Simulation summary

With PBEsol, we obtain for AsPO$_{4}$ [Cmcm] (remark: without LO-TO splitting) a highest zone-center phonon of 1061 cm⁻¹.
Calculations on In$_{2}$Zn$_{2}$CdO$_{6}$ [R3m] ((11-20) biaxial strain, ε = -1.5%) with HSE06 (remark: without LO-TO splitting) yield a highest zone-center phonon of 686 cm⁻¹.
Calculations on InRh$_{2}$Co [Fm-3m] with HSE06 yield a density of states within about 0.2 eV of the Fermi level of 0.293 states/eV per atom, a spin polarisation near the Fermi level of -13.62 %, a shear modulus (Hill average) of 80.76 GPa, a Young's modulus (Hill average) of 209.7 GPa, an elastic constant C11 of 248.3 GPa and an elastic constant C12 of 136.1 GPa.
Calculations on IrCs$_{4}$O$_{4}$ [C2/m] with vdW-DF-C09 yield a magnetic moment of 0.33 μB per atom.
With r2SCAN, we obtain for ordered ZrCuSiAs$_{0.5}$P$_{0.5}$ [P4mm] a resistivity from phonons at 300 K (in the basal plane) of 13.25 μΩ cm, a resistivity from phonons at 300 K (along c) of 39.61 μΩ cm, an electron-phonon coupling constant λ of 0.172 and an electrons' mean free path at 300 K of 19.68 nm.
Calculations on In$_{2}$NAs [P3m1] with r2SCAN yield a density of states within about 0.2 eV of the Fermi level of 0.158 states/eV per atom, a mean Fermi velocity of 3.722 10⁵ m/s, a Drude plasma energy (mean over directions) of 2.067 eV, a Drude plasma energy (in the basal plane) of 2.266 eV, a resistivity times mean free path, ρλ (mean over directions) of 54.84 10⁻¹⁶ Ω m² and a resistivity times mean free path, ρλ (in the basal plane) of 44.06 10⁻¹⁶ Ω m².
With GFN1-xTB (tight binding), we obtain for B$_{2}$PN [I-42d] a hole mass (harmonic mean over directions) of 1.415 m_e, a shear modulus (Hill average) of 205.2 GPa, a Young's modulus (Hill average) of 480.5 GPa, an elastic constant C11 of 462.4 GPa and an elastic constant C12 of 133.1 GPa.
Calculations on AgCaSrP [F-43m] with PBEsol yield a bulk modulus of 48 GPa.
Calculations on ordered In$_{0.5}$Ga$_{0.5}$As$_{0.5}$Sb$_{0.5}$ [P3m1] with PBEsol yield a lowest optical phonon at the zone centre (negative if imaginary) of 32.79 cm⁻¹.
Calculations on Ba2CuAuO4 [P4/mmm] with r2SCAN yield a formation energy of -1.75 eV per atom.
With PBEsol, we obtain for WRb$_{3}$O$_{3}$F$_{3}$ [R3] a volume of 18.9 Å³ per atom.
With DD-RSH-CAM, we obtain for ZnCd$_{2}$PbSe$_{4}$ [Pm] ((001) biaxial strain, ε = -2.4%) a computed band gap of 1.81 eV.
With optPBE-vdW, we obtain for In$_{5}$N$_{3}$P$_{2}$ [R-3m] a volume of 16.4 Å³ per atom.
With HSE12s, we obtain for Sn$_{2}$La$_{4}$Ca$_{2}$CN [I4/mmm] a computed band gap of 0.00 eV.
Calculations on KYSSe [R3m] with HSE06 yield a computed smallest direct gap of 3.737 eV.
With TM, we obtain for AgHfMg$_{4}$ [P4/mmm] a density of states within about 0.2 eV of the Fermi level of 0.558 states/eV per atom.
With WC, we obtain for Zr2TiSb [P4/mmm] a density of states within about 0.2 eV of the Fermi level of 1.157 states/eV per atom and a mean Fermi velocity of 3.117 10⁵ m/s.
Calculations on delafossite AlAgO$_{2}$ [R-3m] (under an applied pressure of 6 GPa) with PBEsol yield a lowest optical phonon at the zone centre (negative if imaginary) of 95.83 cm⁻¹, a mean lattice thermal conductivity at 300 K of 57.97 W/(m K), a lattice thermal conductivity across the c axis at 300 K of 62.52 W/(m K), a lattice thermal conductivity along the c axis at 300 K of 48.87 W/(m K) and a mean lattice thermal conductivity at 300 K with a single isotope of each element of 58.75 W/(m K).
With PET-OMAD-S (machine-learned potential), we obtain for Zn$_{4}$Hg$_{3}$Te$_{7}$ [I-4m2] a shear modulus (Hill average) of 16.69 GPa, a Young's modulus (Hill average) of 44.59 GPa, an elastic constant C11 of 71.28 GPa, an elastic constant C12 of 24.45 GPa, an elastic constant C13 of 39.44 GPa and an elastic constant C33 of 58.30 GPa.
Calculations on ordered CaPdRuSi$_{1.5}$Ge$_{0.5}$ [C2] with PBEsol yield a formation energy of -0.77 eV per atom.
Calculations on Ag$_{3}$AsO$_{4}$ [P-43n] with LDA yield a volume of 13.5 Å³ per atom. In the lab, it shows a volume of 14.31 Å³/atom (diffraction).
With r2SCAN, we obtain for rock-salt SrO [Fm-3m] (-2.4% uniaxial strain along [111], other dimensions held) a lowest optical phonon at the zone centre (negative if imaginary) of 225.8 cm⁻¹, a mean electronic relative permittivity of 3.530, a long-wavelength refractive index (mean over directions) of 1.879 and a birefringence (extraordinary less ordinary index) of -0.008. Measurements on unstrained SrO (Fm-3m) find an electronic permittivity of 3.31 (square of refractive index, labelled sodium D line) and a refractive index of 1.87 (average index).
Calculations on CuPdBa$_{2}$ [Amm2] with PBEsol yield a bulk modulus of 27 GPa.
Calculations on ordered Ba$_{0.5}$Ca$_{0.5}$Te [R-3m] with optB88-vdW yield a computed smallest direct gap of 2.461 eV.
Calculations on MgBe$_{3}$S$_{3}$Se [P3m1] with HSE06 yield a density of 2.773 g/cm³, a mean distance to the nearest neighbour of 2.163 Å, a lattice constant a of 3.606 Å, a lattice constant c of 12.04 Å and a mean distance from the Mg site to its 4 nearest neighbours of 2.367 Å.
Calculations on Rb$_{4}$SiCN$_{4}$ [C2/m] (using the K$_{4}$SiCN$_{4}$ cell parameters) with r2SCAN yield a mean distance to the nearest neighbour of 1.958 Å and a mean distance from the Rb site to its first shell of neighbours of 2.925 Å.
With PBEsol, we obtain for HfPbO$_{3}$ [R-3] (remark: doubtful: two programs disagree under PBEsol) a lattice thermal conductivity along the c axis at 300 K of 0.937 W/(m K).
Calculations on MoTe8TiW2 [Pmm2] with HSE06 yield a computed band gap of 0.00 eV.
With AM05, we obtain for TaTiO$_{4}$ [I4$_{1}$md] (remark: doubtful: it includes the strain energy of another functional's geometry) a formation energy of -2.81 eV per atom.
With PET-OMat-S (machine-learned potential), we obtain for Sn$_{2}$Zn [C2/m] (remark: doubtful: it relaxed to a cell whose proportions differ from the given one's by over 8%) a formation energy of 0.11 eV per atom.
Calculations on Hf3AgGa2 [P4/mmm] with PBEsol (remark: without LO-TO splitting) yield a highest zone-center phonon of 205 cm⁻¹.
Calculations on rock-salt CsF [Fm-3m] (+0.8% uniaxial strain along [001]) with r2SCAN yield a volume of 27.3 Å³ per atom. Experimentally, unstrained CsF (Fm-3m) has a volume of 27.11 Å³/atom (diffraction).